1. tetragonal Y2RuPt (No. 123): r2SCAN formation energy -0.9 eV atom⁻¹
2. monoclinic CeErS3 (No. 11): r2SCAN (remark: 4f levels left out) calculated minimum direct band gap 0.08 eV [lab value: CeErS3 (Pnma): band gap = 1.3 eV (diffuse reflectance)]